{"formula": "rhombohedral sodium tantalum nitride NaTaN2", "sg": "R-3m", "xc": "PET-OMat-S (machine-learned potential)", "volume [Å³/atom]": 12.2}
{"formula": "alpha-quartz-type CO2", "case": "external pressure of 2.5 GPa", "xc": "DFT-PBE", "volume [Å³/atom]": 7.3, "experiment": "CO2 (Pa-3) at ambient pressure: volume = 14.82 Å³/atom (150 K, diffraction)"}